Calculated properties

r²SCAN gives AlB2-type B2Mn an energy of the cheapest swap of two unlike atoms of 6.02 eV.
r²SCAN+rVV10 gives the (110) surface of CdZn3Te4 (P-43m) a semilocal ionisation energy of 5.42 eV and a semilocal electron affinity of 3.85 eV.
the study of adsorption in HSE06 (starting from r²SCAN's structures) gives AgCu4Y(111) surface (F-43m) an adsorption energy of S by HSE06 of -2.819 eV.
r²SCAN+rVV10 predicts that PPr (Fm-3m) has a volume of 26.2 Å³/atom. Measurements on PPr (Fm-3m) find a volume of 25.86 Å³/atom (diffraction).
r²SCAN predicts that a neutral N vacancy in Ca5Ti2N6 (C2/c) (N-rich) has a formation energy of 3.49 eV.
r²SCAN gives Ag2P3 (C2/m) a calculated least direct gap of 1.16 eV.
r²SCAN gives CoV8 (I4/mmm) a bulk modulus of 190 GPa.
r²SCAN predicts that Ge2Pt5 (P6_3cm) has a formation energy of -0.16 eV/atom.
r²SCAN gives the (110) surface of Hf2VFeAl2 (Cmcm) a surface energy of 1.93 J/m2.
r²SCAN, with faces that a learned potential relaxed and DFT didn't predicts that Nb3As (P42/n) has a formation energy of a 5 nm particle, from slabs that a learned potential relaxed and DFT didn't of -0.190 eV per atom.
HSE06 predicts that Cd3MgSe4 (I-42m) has a calculated least direct gap of 2.04 eV.
HSE06 gives CHf24O64Si7 (P-42m) a calculated band gap of 6.15 eV.